Computed values

Crystal; Space group; Case; Functional; Remark; Result; experimental value
(100)-oriented AlGa4N3P2 surface; C2; d_slab = 11.5 Å; DFT-HSE06; -; computed VBM–CBM gap 1.14 eV; -
F6Li2W; P-31m; -; r2SCAN+rVV10; -; density of states within about 0.4 eV of the Fermi energy 0.896 states/eV per atom; -
Ag5O6Pb2; P-31m; -; DFT-r2SCAN; -; "unit cell dimension a 5.959 Å; unit-cell edge length c 6.466 Å"; a = 5.932, c = 6.41 Å (diffraction)
Ge3Ir4La2Ti; P-4m2; neutral native lanthanum interstitial (La_i), simulation box of 30 atoms; HISS; doubtful: the average over energy may be far from the value at the Fermi level itself, and can even change the other way; density of states within about 0.4 eV of the Fermi energy 0.381 states/eV per atom; -